Computed values

Compound, Symmetry, System, measured, Theory, Remark, Result
Bi2SnS4, R-3m, -, -, r2SCAN+rVV10, -, volume per atom 26 Å³/atom
LuCuZnAs2, "P2/m, no. 10", (11-1) slab, -, DFT-r2SCAN, -, surface energy 0.5 J m-2
Be3TeSe2, "Cc, no. 9", -, -, r2SCAN+rVV10, -, B0 73 GPa
La3Al, "Pm-3m, no. 221", -, -, r2SCAN+rVV10, -, energy relative to the most stable decomposition products 38 meV/atom; density of states at the Fermi level 1.41 per eV per atom
LiCuO, "I4_1/acd, no. 142", -, "LiCuO (I4/mmm): formation enthalpy -391.9 kJ/mol (powder, 298 K, oxide melt drop solution calorimetry)", DFT-r2SCAN, -, ΔEf -1.2 eV/atom
La8Ge10Si8O13, "P-3m1, no. 164", -, -, DFT-r2SCAN, without LO-TO splitting, highest Γ-point phonon frequency 927 cm-1
Ca6CBi2, Fm-3m, (110) surface, -, DFT-r2SCAN, -, surface energy 0.8 J m-2
K3MgBiCN2, "P3m1, no. 156", -, -, HSE06 with spin-orbit coupling, -, CBM spin splitting (HSE06) 0.000 meV; energy gap Eg from the HSE06 hybrid functional with spin–orbit interaction 0.52 eV; HSE06 spin splitting at the valence band maximum 0.000 meV; HSE06 linear spin-splitting constant α_VBM 0.00 eV Å; CBM k-linear spin-splitting strength (HSE06+SOC) 0.04 eV Å; difference between the minimum direct gap and the fundamental gap (HSE06+SOC) 0.05 eV
GdFe3Al2, "P6/mmm, no. 191", -, -, DFT-r2SCAN, -, magnetization M 0.2 μ_B/atom
Ga2SnTe, "I-42d, no. 122", temperature: 300, -, Boltzmann equation in r2SCAN+rVV10, -, "κl,avg (300 K, phonon BTE, r2SCAN) 9.01 W/(m K); 300 K lattice thermal conductivity (LTC) in the lowest-κ direction from r2SCAN Boltzmann transport calculations 8.28 W/(m K); lattice thermal conductivity anisotropy ratio κ_max/κ_min at 300 K (BTE, r2SCAN) 1.13; average phonon broadening relative to mode frequency at 300 K from the BTE with the r2SCAN functional 1.20 %; Wigner coherence term as a fraction of the total lattice thermal conductivity at 300 K (r2SCAN, Boltzmann transport) 1.00 %"
Ge5P6, "C2/m, no. 12", temperature: 300, -, DFT-HSE06, -, "lattice thermal cond. κ_latt ∥ c (T = 300 K, HSE06, Boltzmann eq.) 10.00 W/(m K)"
PbLaCuSe3, "Pnma, no. 62", -, -, DFT-HSE06, -, magnetization M 0.0 μ_B/atom
HgGa2Si6Se2, "P-3m1, no. 164", -, -, r2SCAN+rVV10, -, shear elastic modulus 26 GPa; elastic modulus 64 GPa
MgAl3GeN5, P21, -, -, DFT-r2SCAN, -, r2SCAN high-frequency relative permittivity 4.37
Mn3FeSi4, R3, -, -, DFT-r2SCAN, -, ΔEf -0.3 eV/atom
CoZn, "C222_1, no. 20", (111) slab, -, DFT-r2SCAN, -, surface energy 1.7 J m-2